Calculated properties

Mg₂STe in P3m1 ((11-20) in-plane biaxial strain of +2%) was studied in DFT (PBEsol) (remark: without LO-TO splitting), where its top optical phonon equals 332 cm-1. Within GFN1-xTB (tight binding), B1 indium(III) nitride (remark: without LO-TO splitting) is found to have a top optical phonon of 257 cm-1. Experimentally, InN (F-43m) has a highest zone-centre phonon of 457 cm⁻¹ (film, Raman scattering).